DFT results

| Formula | Space group | Case | lab value | Method | Result |
|---|---|---|---|---|---|
| monoclinic Sn2K4Ge2As2SbP | #8 | 1/1 superlattice | - | r2SCAN | atomic volume 30.3 A^3/atom |
| Mo2SiGe3 | Amm2 | - | - | PET-MAD-S 1.6 (machine-learned potential) | shear modulus (VRH average) 153.2 GPa; isotropic Young's modulus in the Voigt–Reuss–Hill (VRH) scheme 351.7 GPa; highest phonon frequency at q = 0 for the cell used in the calculation 319.6 cm-1; polycrystalline Poisson's ratio ν (Hill average) 0.148; longitudinal wave velocity of the polycrystalline aggregate 6.676 km s⁻¹; speed of sound (shear waves, polycrystal) 4.291 km s⁻¹ |
| tetragonal ReLaCs2N4 | #82 | - | - | HSE06 | density 5.729 g cm⁻³; nearest-neighbor distance averaged over all atoms 2.240 Å; cell parameter a 6.474 Å; c-axis lattice parameter 8.947 Å; mean interatomic distance between cesium and its 4 nearest neighbouring atoms 3.243 Å |
| rhombohedral NdRbS2 | #166 | - | a = 4.189, c = 22.89 Å (Guinier powder diffraction) | PBEsol | cell parameter a 4.142 Å; c-axis lattice parameter 22.62 Å; density 4.355 g cm⁻³; nearest-neighbor distance averaged over all atoms 2.935 Å; mean interatomic distance between neodymium and its 6 nearest neighbouring atoms 2.808 Å |